r2SCAN run on Cu2GeS3 (copper germanium sulfide) (space group Imm2), +2.4% uniaxial strain along [001], other dimensions held finished: density of electronic states g(E) within roughly 0.2 eV on either side of the Fermi level = 0.066 states/eV per atom, strain energy = 3.570 meV atom⁻¹, σ (uniaxial, tension positive) = 2.551 GPa
MACE-MPA-0 (machine-learned potential) run on K2NiF4-type dicalcium silicate, +2% biaxial strain in the (100) plane finished: cell volume per atom = 11 Å³/atom; vs observed: unstrained Ca2SiO4 (P21/c): volume = 12.37 Å³/atom (diffraction)
PBEsol+D3(BJ) run on Li2CdSnS4 (space group I-42m) finished: calculated minimum vertical band gap = 1.895 eV; vs observed: Li2CdSnS4 (Pmn21): band gap = 3.26 eV (powder, diffuse reflectance)
r2SCAN run on Cs2AgCl7 (space group I4/mmm), +2.4% uniaxial strain along [001] (remark: without LO-TO splitting) finished: highest phonon wavenumber at q = 0 (without LO–TO splitting) = 354 cm⁻¹
optB88-vdW run on Al3BN2As2 (space group Cm) finished: calculated E_gap = 0.0 eV
LDA (VWN) run on HgMgSe2 (space group Pmc21) finished: calculated E_gap = 0.5 eV
PBEsol run on RbMg4P3 (space group P4/mmm) finished: isotropically averaged refractive index n(λ → ∞) = 2.599
HSE06 run on Ta2ZrN3 (space group P-62c) (remark: doubtful: it includes the strain energy of another functional's geometry) finished: formation enthalpy = -1.4 eV atom⁻¹
PBE0 run on InGaAlBN4 (space group I-4) finished: calculated minimum vertical band gap = 3.859 eV
PBEsol run on TiNb2CoIr2Al6 (space group Cmmm) finished: cell volume per atom = 14 Å³/atom
LDA run on SrHfF6 (space group R-3m) finished: average high-frequency dielectric constant = 2.412, isotropically averaged refractive index n(λ → ∞) = 1.553, birefringence (n_e − n_o) = 0.028
HSE06 run on Ba2PbF6 (space group Immm) finished: calculated minimum vertical band gap = 6.772 eV